HSE06 predicts that α-BeH2 (space group Ibam) has a calculated minimum vertical gap between the valence and conduction bands of 6.67 eV.
r²SCAN0 predicts that AlH3 (space group R-3c) has a calculated minimum vertical gap between the valence and conduction bands of 4.94 eV. Measurements on AlH3 (R-3c) find an optical gap of 3.72 eV (powder, UV-vis diffuse reflectance absorption edge).
mTASK gives TbRbSe2 (space group R-3m) (on the r2SCAN+rVV10 structure) (remark: 4f levels left out) a calculated minimum vertical gap between the valence and conduction bands of 4.32 eV.
r²SCAN+D4 predicts that siderite (ferrous carbonate) (space group R-3c) has a calculated minimum vertical gap between the valence and conduction bands of 1.04 eV.
DD-r²SCANH with spin-orbit coupling predicts that gahnite (zinc aluminate) (on the r2SCAN structure) has a calculated minimum vertical gap between the valence and conduction bands of 7.75 eV.
PBE0 predicts that rock-salt sodium fluoride has a calculated minimum vertical gap between the valence and conduction bands of 9.24 eV. Measurements on it find a band gap of 11.5 eV.
DD-r²SCANH with spin-orbit coupling gives enargite-type copper thiophosphate (on the r2SCAN structure) a calculated minimum vertical gap between the valence and conduction bands of 2.26 eV.
an optimally tuned hybrid with spin-orbit coupling predicts that defect chalcopyrite zinc gallium selenide (on the r2SCAN structure) has a calculated minimum vertical gap between the valence and conduction bands of 2.80 eV. Experimentally, it has a band gap of 2.2 eV (defect chalcopyrite, 298 K, approximate).
PBE0 predicts that monoclinic KClO3 (space group P21/m) has a calculated minimum vertical gap between the valence and conduction bands of 8.15 eV. In experiments on it, the band gap is 8.0 eV (reflection and photoemission yield spectra).
r²SCAN-L gives SrNa2GeS4 (space group R3c) a calculated minimum vertical gap between the valence and conduction bands of 2.93 eV. Measurements on SrNa2GeS4 (R3c) find a band gap of 3.8 eV (powder, optical absorption edge).
PBE0 predicts that cotunnite-type lead(II) bromide (on the r2SCAN+rVV10 structure) has a calculated minimum vertical gap between the valence and conduction bands of 4.85 eV. Measurements on PbBr2 (Pnma) find a band gap of 4.1 eV (8 K, two-photon excitation spectroscopy).
B3LYP gives CeNaP2Se6 (space group P21/c) (on the r2SCAN+rVV10 structure) a calculated minimum vertical gap between the valence and conduction bands of 3.27 eV.
r²SCAN0 gives lithium indium sulfide (space group Pna21) (on the r2SCAN structure) a calculated minimum vertical gap between the valence and conduction bands of 4.27 eV. In experiments on it, the band gap is 3.6 eV.
r²SCANh gives chalcopyrite AGSe a calculated minimum vertical gap between the valence and conduction bands of 1.45 eV. Experiment gives it a band gap of 1.83 eV (polycrystal, 10 K, photoluminescence).
r²SCAN+rVV10 gives LuLa3Se6 (space group Pnnm) a calculated minimum vertical gap between the valence and conduction bands of 0.68 eV. When it is measured, the band gap is 1.26 eV (powder, diffuse reflectance).
G₀W₀@r²SCAN gives VCuRb2S4 (space group Fddd) (on the r2SCAN+rVV10 structure) a calculated minimum vertical gap between the valence and conduction bands of 2.75 eV.